OFR2 predicts that PbF2 (Fm-3m) has an elastic constant C33 of 114 GPa, an elastic constant C44 of 21.4 GPa and an elastic constant C66 of 21.4 GPa. Experiment gives PbF2 (Fm-3m) a C44 of 24.54 GPa (fluorite, single crystal).

RPBE gives zinc-blende BeTe an elastic constant C33 of 91.8 GPa, an elastic constant C44 of 47.5 GPa and an elastic constant C66 of 47.5 GPa.

r2SCAN+D4 predicts that K2Hg(CN)4 (Fd-3m) has an elastic constant C33 of 22.4 GPa, an elastic constant C44 of 1.8 GPa and an elastic constant C66 of 1.8 GPa.

r2SCANh gives CdTe an elastic constant C33 of 52.5 GPa, an elastic constant C44 of 20.9 GPa and an elastic constant C66 of 20.9 GPa. Experimentally, it has a C44 of 20.4 GPa (cubic).

vdW-DF2 predicts that Al2Co3Si3O12 garnet has an elastic constant C33 of 268 GPa, an elastic constant C44 of 76.5 GPa and an elastic constant C66 of 76.5 GPa.

HSE06 gives rock-salt RbBr (Fm-3m) an elastic constant C33 of 29.2 GPa, an elastic constant C44 of 4.3 GPa and an elastic constant C66 of 4.3 GPa. As measured, RbBr (Fm-3m) has a C44 of 3.82 GPa.

vdW-DF-cx gives In2Au (#225) an elastic constant C33 of 88.9 GPa, an elastic constant C44 of 21.4 GPa and an elastic constant C66 of 21.4 GPa.

r2SCAN+rVV10 predicts that zinc-blende GaP (F-43m) has an elastic constant C33 of 144 GPa, an elastic constant C44 of 73.5 GPa and an elastic constant C66 of 73.5 GPa. In experiments on it, the C44 is 70.47 GPa (single crystal, 300 K).

r2SCAN+U predicts that huebnerite WMnO4 has an elastic constant C33 of 271 GPa, an elastic constant C44 of 64.7 GPa and an elastic constant C66 of 35.3 GPa.

BLYP gives cubic ZrBaO3 (#221) an elastic constant C33 of 269 GPa, an elastic constant C44 of 82.6 GPa and an elastic constant C66 of 82.6 GPa.

AM05 gives CuRb2Cl4 (#64) an elastic constant C33 of 20.3 GPa, an elastic constant C44 of 10.6 GPa and an elastic constant C66 of 5.4 GPa.

revTPSS predicts that W2ZrO8 (#198) has an elastic constant C33 of 146 GPa, an elastic constant C44 of 25.9 GPa and an elastic constant C66 of 25.9 GPa. Experimentally, it has a C44 of 29.4 GPa (0 K, resonant ultrasound).

rev-vdW-DF2 gives Ga5Gd3O12 garnet an elastic constant C33 of 260 GPa, an elastic constant C44 of 82.0 GPa and an elastic constant C66 of 82.0 GPa. When it is measured, the C44 is 89.7 GPa (garnet, single crystal, 298 K).

rVV10 predicts that CuSe3Br (#53) has an elastic constant C33 of 57.7 GPa, an elastic constant C44 of 13.8 GPa and an elastic constant C66 of 8.3 GPa.

OFR2 gives γ-Ge3N4 an elastic constant C33 of 380 GPa, an elastic constant C44 of 224 GPa and an elastic constant C66 of 224 GPa.

r2SCAN+D3 gives Cs2W3O12Te (#173) an elastic constant C33 of 55.3 GPa, an elastic constant C44 of 22.4 GPa and an elastic constant C66 of 49.4 GPa.